DFT results

At the MS2 level, SiGe (P-6m2) (-1% biaxial strain in the (10-10) plane) shows a theoretical smallest direct gap of 0.922 eV.
At the DFT (PBE) level, WMoC2 (Pmm2, orthorhombic) shows a density of states within about 0.2 eV of the Fermi level of 0.186 states/eV per atom and a mean Fermi velocity of 5.052 10⁵ m/s.
According to HSEsol, zincite (ZnO) (+2.4% uniaxial strain along [0001], other dimensions held) has a theoretical band gap of 2.21 eV. Measurements on unstrained ZnO (P63mc) find a band gap of 3.3 eV (298 K).
At the PBE+D3(BJ) level, TaWMo2Se8 (Pmm2, orthorhombic) (+3% biaxial strain in the (010) plane) shows a volume of 21.1 Å³/atom.
At the DFT (PBE) level, a nanosheet of SnO (+4.8% uniaxial strain along a shortest lattice vector, other dimensions held) (remark: without LO-TO splitting) shows a highest zone-center phonon frequency of 484 cm-1.
At the PET-OMat-S (machine-learned potential) level, BaCuInH6 (F-43m, cubic) shows a shear modulus (Hill average) of 26.05 GPa, a Young's modulus (Hill average) of 66.49 GPa, an elastic constant C11 of 78.55 GPa, an elastic constant C12 of 34.93 GPa and an elastic constant C44 of 29.34 GPa.
At the DFT (PBE) level, Si5C3 (R3m, rhombohedral) (at 2 GPa) shows a density of states within about 0.2 eV of the Fermi level of 0.288 states/eV per atom.
At the MACE-MPA-0 (machine-learned potential) level, Sr2TiHfO6 (P4mm, tetragonal) shows an elastic constant C44 of 76.17 GPa, a Poisson's ratio (Hill average) of 0.249, a longitudinal speed of sound in a polycrystal of 6.282 km/s, a transverse speed of sound in a polycrystal of 3.630 km/s and an elastic Debye temperature of 505.4 K.
According to DFT (PBEsol), PdAl (Pm-3m, cubic) (on the lattice of PdCu) has a mean distance to the nearest neighbour of 2.571 Å and a mean distance from the Al site to its 8 nearest neighbours of 2.571 Å.
At the GFN1-xTB (tight binding) level, wurtzite GaN (+2% biaxial strain in the (0001) plane) shows a volume of 13.4 Å³/atom. As measured, unstrained GaN (P63mc) has a volume of 11.52 Å³/atom (diffraction).
At the PBE+D3 level, SrCuSb (F-43m) shows a formation energy of -0.53 eV/atom.
According to DFT (PBEsol), Ti4HgPbC2 (P-6m2, hexagonal) (+1% biaxial strain in the (11-20) plane) has a density of states within about 0.2 eV of the Fermi level of 0.416 states/eV per atom, an energy relative to the unstrained cell of 2.676 meV/atom and a mean in-plane stress, positive in tension of 2.855 GPa.
At the DFT (PBE) level, Al3PSb2 (I-4m2, tetragonal) shows a formation energy of -0.28 eV/atom.
According to DFT (PBE), InGaN2 (Pmc21, orthorhombic) has a volume of 13.8 Å³/atom.
At the DFT (PBE) level, BiGa2N3 (P3m1) (remark: doubtful: the gap is so narrow that the bands may be crossed or inverted) shows a theoretical band gap of 0.10 eV.
According to HSE06@PBE, InAl2N3 (Cc, monoclinic) (-1.5% biaxial strain in the (001) plane) has a theoretical band gap of 3.41 eV.